First-principles data

Calculations on ordered Mg₀.₂₅Hg₀.₂₅Zn₀.₅Te [P3m1] ((0001)-plane biaxial strain: -1%) with PET-OMat-S (machine-learned potential) yield an atomic volume of 32.1 A^3/atom.
With LAK, we obtain for ScZrPSe [R3m] an atomic volume of 20.3 A^3/atom.
As measured, unstrained C (P63/mmc) has a volume of 8.82 Å³/atom (diffraction). Calculations on graphite (C) [P6₃/mmc] (uniaxially strained by +2% along [1-100]) with LDA yield an atomic volume of 8.7 A^3/atom.
With PBEsol+SOC, we obtain for ordered In₀.₅Al₀.₅Sb₀.₇₅As₀.₂₅ [R3m] an atomic volume of 30.2 A^3/atom.